Computed values

Within PET-OMat-S (machine-learned potential), tetragonal RuTi5 (No. 123) is found to have a c44 of 61.24 GPa, a Poisson's ratio (Hill) of 0.321, a polycrystalline longitudinal elastic wave velocity vl of 5.677 km/s, a polycrystalline transverse sound velocity of 2.917 km/s and a θD^el of 382.6 K.
Within HSE06, trigonal Zn3Cd3SeTe5 (No. 156) (under 0.5 GPa) is found to have an average volume per atom of 30.8 Å^3/atom.
Within r2SCAN, Cs3Br2Cl (Cmcm) is found to have a hole eff. mass (directional harmonic avg.) of 1.981 m_e, a maximum phonon frequency at Γ (simulation cell) of 111.7 1/cm and a ΔH_mix relative to CsCl (P63/mmc) and CsBr (P63/mmc) of 3.186 meV per atom.
Within HSE06, cubic AlPtIrMn (No. 216) is found to have an average volume per atom of 14.2 Å^3/atom.
Within PET-OMat-S (machine-learned potential), InGa4As2Sb3 (R3m) is found to have a bulk elastic modulus of 47 GPa.
monoclinic AgAu (No. 12) was studied in PBEsol, where its average volume per atom equals 16.8 Å^3/atom.
Within r2SCAN+D3(BJ), orthorhombic TiZrNa2RbCsO6 (No. 38) is found to have a me* of 1.88 m_e.
Within r2SCAN, trigonal Ga5In3P8 (No. 156) is found to have a me* of 0.19 m_e.
cubic AuCuY2 (No. 225) (at the lattice parameters of Y2CuGa) was studied in WC, where its average DOS within approximately ±0.2 eV of the Fermi level equals 0.558 states/eV per atom and its avg. Fermi velocity vF equals 4.392 10⁵ m/s.
LiRhTe2 (R-3m) was studied in WC (remark: doubtful: it includes the strain energy of another functional's geometry), where its ΔEf equals -0.54 eV per atom.
Within r2SCAN+D3(BJ), In2Al2PSb3 (R3m) is found to have an average volume per atom of 29.4 Å^3/atom.
Within HSE06+BSE, K2SiCl6 (Fm-3m) is found to have a lowest direct exciton binding energy of 1.358 eV and a n(589 nm) with excitonic effects of 1.826.
Within LDA, tetragonal SbSO (No. 139) (ε_[110] = -1%, uniaxial) is found to have an average DOS within approximately ±0.2 eV of the Fermi level of 0.102 states/eV per atom.
BaZn3Al (I4mm) was studied in HSE06, where its ΔEf equals -0.18 eV per atom.
tetragonal CuHf4Sc (No. 123) was studied in PBEsol, where its bulk elastic modulus equals 97 GPa.
orthorhombic Nb4CN3 (No. 38) was studied in SevenNet-l3i5 (machine-learned potential), where its lowest zone-center optical phonon frequency (negative if imaginary) equals 166.3 1/cm.
stannite Cu2ZnGeSe4 (I-42m) (-2% biaxial strain in the (001) plane) was studied in PBEsol, where its average volume per atom equals 21.1 Å^3/atom. As measured, unstrained Cu2ZnGeSe4 (I-42m) has a volume of 21.73 Å³/atom (diffraction).
rhombohedral V3N2 (No. 167) was studied in r2SCAN, where its average volume per atom equals 9.7 Å^3/atom.
monoclinic Rh4Cd3MgGe2 (No. 8) was studied in PBEsol, where its average volume per atom equals 17.1 Å^3/atom.
Within DD-r2SCANH, orthorhombic Y2SSe2 (No. 71) is found to have a theoretical Eg^dir of 2.732 eV.
orthorhombic VNb4Ge (No. 38) was studied in revTPSS (remark: doubtful: it includes the strain energy of another functional's geometry), where its ΔEf equals -0.19 eV per atom.
rhombohedral AlZn2AuY4 (No. 166) was studied in r2SCAN, where its average volume per atom equals 23.0 Å^3/atom.
Nb4Ru3Mo2 (P-3m1) was studied in r2SCAN, where its room-temperature resistivity equals 52.8 μΩ cm.
rhombohedral MoTiS4 (No. 160) (ε_[1-100] = -2.4%, uniaxial) was studied in rVV10 (remark: without LO-TO splitting), where its top zone-centre optical mode equals 428 1/cm.
Within HISS, monoclinic Ga2Al3Sb2As3 (No. 8) ((001) plane strained biaxially by +1%) is found to have a theoretical bandgap of 1.72 eV.
Within PBEsol, tetragonal Ag2ScLaF8 (No. 139) is found to have an ε(0) of 12.9.
YIn2Al (P4/mmm) was studied in PBEsol, where its ΔEf equals -0.44 eV per atom.
VPtS2Se2 (P3m1) was studied in MS2, where its theoretical bandgap equals 0.00 eV.
orthorhombic Y3SbTe2 (No. 71) was studied in PBEsol, where its average DOS within approximately ±0.2 eV of the Fermi level equals 0.471 states/eV per atom, its polycrystalline shear modulus in the Voigt-Reuss-Hill approximation equals 33.10 GPa, its isotropic Young's modulus in the Voigt–Reuss–Hill (VRH) scheme equals 85.29 GPa, its Poisson's ratio (Hill) equals 0.288, its polycrystalline longitudinal elastic wave velocity vl equals 4.205 km/s and its polycrystalline transverse sound velocity equals 2.293 km/s.
tetragonal Au2Ag2Sr (No. 139) was studied in WC (remark: without LO-TO splitting), where its top zone-centre optical mode equals 155 1/cm.
tetragonal TaBaNO2 (No. 99) was studied in LDA, where its me* equals 0.42 m_e.
tetragonal MnK2Cl5Br (No. 107) was studied in r2SCAN0, where its largest single-site spin moment (m_max) equals 3.393 Bohr magnetons.